Computed values

Hf5SiN8 (space group No. 216) by GGA-PBEsol => electron effective mass m* 0.27 mₑ
ZrTiO4 (space group No. 13) by PET-MAD-S 1.6 (machine-learned potential) => average volume per atom 13 A^3/atom
Zn2SnGeO6 (space group No. 146), ε_biax = +1.5% in the (0001) plane by LDA (remark: doubtful: it includes the strain energy of another functional's geometry) => E_strain 23.94 meV/atom
PbHg2ZnTe4 (space group No. 25) by GGA-PBEsol => lattice parameter a 4.531 angstrom, b-axis lattice constant 9.727 angstrom, c 6.400 angstrom, density ρ 6.971 g/cm³, mean nearest-neighbor separation 2.760 angstrom
InLiH2F2 (space group No. 160), P = 4 GPa by HSE06@PBE => computed energy gap 3.2 eV
CoNiGeSi (space group Pmn21) by LDA => average volume per atom 12 A^3/atom
NaSb (space group No. 225) by PBE+D3(BJ) => average volume per atom 29 A^3/atom [experimental value: NaSb (P21/c): volume = 29.80 Å³/atom (diffraction)]
ZnSiPAs (space group I212121) by LDA => average volume per atom 20 A^3/atom
alpha-MnTe by revPBE => highest spin moment of any atom 4.076 μ_B [experimental value: ordered moment = 5 μB (NiAs type, for Mn)]
Zn2PH (space group P-6m2), at 6 GPa by r²SCAN => ΔV/V -6.806 %
B4NPSb2 (space group R3m) by GGA-PBE => density of electronic states g(E) within roughly 0.2 eV on either side of the Fermi level 0.106 states/eV per atom
YGa2AlN4 (space group No. 6) by r²SCAN+rVV10 => computed energy gap 2.0 eV
Y2Al3B3N8 (space group No. 6), cell parameters taken from In2Al3B3N8 by r²SCAN => directionally averaged hole effective mass (harmonic mean) 1.817 mₑ
KO3 (space group No. 140) by GGA-PBE => average volume per atom 17 A^3/atom [experimental value: volume = 16.35 Å³/atom (diffraction)]
6H-SiC (space group No. 186), starting from P63mc structure 2 by GGA-PBE => total energy with respect to the P63mc structure (form 1) -0.09 meV/atom
Ge2Sn3Si3 (space group No. 160) by PBE+D3(BJ) => density of states at the Fermi energy 0.028 states/eV per atom
Pb3ZrTi2O9 (space group No. 25) by r²SCAN (remark: doubtful) => c 4.321 angstrom
AsGaS2Te (space group No. 44), cell parameters taken from SbGaS2Te by PBE0 => computed energy gap 1.1 eV
GeSiO4 (space group P321), -1% biaxial strain in the (0001) plane by r²SCAN => E_strain 1.099 meV/atom, average in-plane stress (σxx + σyy)/2 (tensile > 0) -0.685 GPa
Sr2ZrTiO6 (space group No. 123) by TPSS => computed energy gap 2.6 eV
elpasolite Cs2LiYCl6 (space group Fm-3m) by GLLB-SC => electron effective mass m* 1.39 mₑ
Mn2Fe2Co (space group No. 8), ε_biax = +2.4% in the (001) plane by SevenNet-l3i5 (machine-learned potential) => average volume per atom 11 A^3/atom
MgZnO2 (space group R-3m), -1.5% biaxial strain in the (0001) plane by GGA-PBE (remark: without LO-TO splitting) => highest optical phonon frequency at Γ 542 cm^-1
Na2FeCdAs2 (space group No. 115), ferromagnetic (001) sheets with alternating magnetization by GGA-PBEsol => density of electronic states g(E) within roughly 0.4 eV on either side of the Fermi level 0.625 states/eV per atom, highest spin moment of any atom 2.899 μ_B, ΔE relative to the FM-initialized calculation -37.97 meV per Fe atom